Calculated properties

MgPbSeTe (space group Pmm2, no. 25) by HSE06@PBE -> calculated band gap 0.44 eV
Ca3ZrTi2O9 (space group P-3m1, no. 164) by DD-RSH-CAM -> calculated band gap 4.93 eV
HfRuRhIn (space group P-43m, no. 215), +3% biaxial strain in the (111) plane, other dimensions held by HSE -> calculated band gap 0.00 eV
TaMo3Se3Te5 (space group P3m1, no. 156) by rev-vdW-DF2 -> calculated band gap 0.00 eV
TiHf2S3Se3 (space group R3, no. 146) by B1WC -> calculated band gap 1.08 eV
Zn3PbHg2S6 (space group P1, no. 1) by r²SCAN -> calculated band gap 1.14 eV
C4H8N2O4 (space group C2/m, no. 12) by HSE06+D3 -> calculated band gap 4.43 eV
Rh5Pt3 (space group I-4m2, no. 119) by optPBE-vdW -> calculated band gap 0.00 eV
Mo2Cr3C2 (space group C2/m, no. 12), -1.2% uniaxial strain along [100] by GGA-PBEsol -> calculated band gap 0.00 eV
K2NaNF6 (space group Fm-3m, no. 225) by WC -> calculated band gap 2.94 eV
Pt7Pd (space group Fm-3m, no. 225), at 6 GPa by revTPSS -> calculated band gap 0.00 eV
Ti5Pt4Au (space group P4/mmm, no. 123) by HSE -> calculated band gap 0.00 eV
GeSi5 (space group C222, no. 21), +1.5% biaxial strain in the (001) plane by GW (G₀W₀@HSE06) -> calculated band gap 0.96 eV
Cs4Ca4AsPSb2 (space group Aem2, no. 39), at 1.5 GPa by HSE -> calculated band gap 2.37 eV
Bi2Pb2O7 (space group Fd-3m, no. 227) by optB88-vdW -> calculated band gap 1.64 eV
CsKLiSb (space group P21/m), on the lattice of CsRbLiSb by GGA-PBEsol -> calculated band gap 0.89 eV
V5Ge3 (space group P63/mcm, no. 193), -1.5% biaxial strain in the (0001) plane by r²SCAN (remark: doubtful) -> calculated band gap 0.00 eV [lab value: unstrained V5Ge3 (I4/mcm): band gap 0 eV (metallic, no gap)]
Co6In5Al (space group Cmmm, no. 65) by PBEsol+DMFT -> calculated band gap 0.00 eV
In4N3P (space group Pm, no. 6) by GGA-PBEsol -> calculated band gap 0.00 eV
NbMoSi2C4 (space group P3m1, no. 156), P3m1 order with 30% unlike pairs by r²SCAN -> calculated band gap 0.00 eV
LaAlO3 (space group Pm-3m, no. 221), on the lattice of LaFeO3 by DFT-LDA -> calculated band gap 3.28 eV [lab value: unstrained LaAlO3 (R-3c): band gap 5.6 eV (single crystal, optical measurement)]
C14H8S2 (space group P21/c, no. 14), on the lattice of C14H8Se2 by DFT-LDA -> calculated band gap 2.61 eV [lab value: unstrained C14H8S2 (P21/c): optical gap 3.25 eV (powder, absorption edge in diffuse reflectance)]
Cu2Si2PBi3 (space group C2, no. 5) by HSE -> calculated band gap 0.00 eV
Co2NiAl (space group Fm-3m, no. 225) by HSE -> calculated band gap 0.00 eV
Ba2Sc2O5 (space group Pbam, no. 55), at 6 GPa by HSE -> calculated band gap 4.29 eV
In2AlPAs2 (space group P-3m1, no. 164) by GGA-PBEsol -> calculated band gap 0.00 eV
C12H4I4Se2S4 (space group P-1), at 2 GPa by HSE -> calculated band gap 0.19 eV
GeSiO4 (space group I41md, no. 109), +3% biaxial strain in the (001) plane, other dimensions held by r²SCAN -> calculated band gap 3.41 eV
RuB (space group P-6m2, no. 187), at 6 GPa by HSE12s -> calculated band gap 0.00 eV
Pt2Cu2Mn (space group R-3m, no. 166), on the lattice of Pt2Cu2Al by r²SCAN -> calculated band gap 0.00 eV
RuBi2 (space group Fm-3m, no. 225) by GGA-PBEsol -> calculated band gap 0.00 eV
Mg3Sc2O6 (space group R3m) by GW (G₀W₀@HSE06) -> calculated band gap 5.55 eV